Computed values

As measured, Ba5(BO3)3F (Pnma) has an optical gap of 5.3 eV (orthorhombic, Sr5(BO3)3F type, single crystal, 300 K, optical absorption). We ran HSE06 hybrid DFT on Ba$_5$(BO$_3$)$_3$F (Pnma, no. 62) (geometry optimized with r2SCAN) and found that its calculated band gap is 5.67 eV.
When PdTe2 (P-3m1) is measured, the band gap is 0 eV (a metal, no gap). When CdI2-type palladium ditelluride is calculated with HSE06+D3, the calculated band gap is 0.00 eV.
When Sr2Bi2O5 (Pnma) (on the r2SCAN structure) is calculated with G0W0@r2SCAN, the calculated band gap is 4.01 eV.
We ran vdW-DF3-opt2 on AuI (P42/ncm) and found that its calculated band gap is 1.23 eV.
When YNiSb (F-43m, no. 216) (geometry optimized with r2SCAN) is calculated with r2SCANh, the calculated band gap is 0.68 eV.
When CaCl2 (Pnnm) is measured, the band gap is 10.5 eV (single crystal, XPS and quantum yield). When orthorhombic CaCl2 (Pnnm) is calculated with revPBE, the calculated band gap is 5.44 eV.
We ran DD-r2SCANH with spin-orbit coupling on barium magnesium tantalate (P-3m1, no. 164) (geometry optimized with r2SCAN) and found that its calculated band gap is 5.76 eV.
When Be3Mn4Si3O12S (P-43n) is calculated with GGA-PBEsol, the calculated band gap is 2.40 eV.
When γ-nickel orthosilicate is calculated with PBE0, the calculated band gap is 5.73 eV.
When EuOs4Sb12 (Im-3) is calculated with B3LYP, the calculated band gap is 0.61 eV.
When silver orthophosphate (P-43n, no. 218) is calculated with revPBE, the calculated band gap is 0.23 eV.
When AgPd(IO$_3$)$_3$ (P-1, no. 2) is calculated with HSE06+D3, the calculated band gap is 3.42 eV.
We ran G0W0@PBE on orthorhombic barium orthosilicate (geometry optimized with r2SCAN) and found that its calculated band gap is 7.19 eV.
When Cs$_2$PdSe$_8$ (I4$_1$/acd, no. 142) is calculated with r2SCAN meta-GGA, the calculated band gap is 1.43 eV.
In the lab, PtAs2 (Pa-3) shows a band gap of 0.8 eV (polycrystal, thermal gap, approximate, sintered sample, from 700-1000 K data, resistivity vs temperature). We ran MS2 on PtAs2 (Pa-3) and found that its calculated band gap is 0.44 eV.
In experiments on NaBrO3 (P213), the optical gap is 4.85 eV (single crystal, fundamental absorption, indirect transitions, optical absorption). When sodium bromate (P2$_1$3, no. 198) is calculated with HSEsol, the calculated band gap is 6.49 eV.
Experiment gives Sb2S3 (Pnma) a band gap of 1.7 eV (0 K). We ran B3LYP on stibnite Sb2S3 (Pnma) (on the r2SCAN+rVV10 structure) and found that its calculated band gap is 2.29 eV.
Measurements on Ni3TeO6 (R3) find an optical gap of 2.6 eV (roughly, the onset of strong interband transitions, at 4.2 and 300 K, from optical transmittance, on a single crystal). When nickel orthotellurate (R3, no. 146) is calculated with revTPSS, the calculated band gap is 0.68 eV.
We ran r2SCAN0 on α-Na2B4O7 (P-1) and found that its calculated band gap is 7.50 eV.
In the lab, LiBr (Fm-3m) shows a band gap of 7.9 eV. We ran G0W0@r2SCAN on rock-salt lithium bromide (geometry optimized with r2SCAN) and found that its calculated band gap is 7.77 eV.
Experimentally, Sm2Ti2O5S2 (I4/mmm) has a band gap of 2.13 eV. When Sm$_2$Ti$_2$O$_5$S$_2$ (I4/mmm, no. 139) is calculated with revTPSS (remark: 4f levels left out), the calculated band gap is 0.92 eV.
When Nd$_3$Ga$_3$Ge$_2$O$_{10}$S$_3$ (P-62c, no. 190) (geometry optimized with r2SCAN) is calculated with CAM-B3LYP (remark: 4f levels left out), the calculated band gap is 7.58 eV.
In experiments on GaP (F-43m), the band gap is 2.24 eV (sphalerite, 298 K). When gallium phosphide is calculated with PBE0, the calculated band gap is 2.94 eV.
In experiments on Zn2PN3 (Cmc21), the band gap is 4.2 eV (powder, N K-edge X-ray emission and absorption spectroscopy). We ran G0W0@HSE06 on wurtzite-derived Zn$_2$PN$_3$ (geometry optimized with r2SCAN) and found that its calculated band gap is 4.78 eV.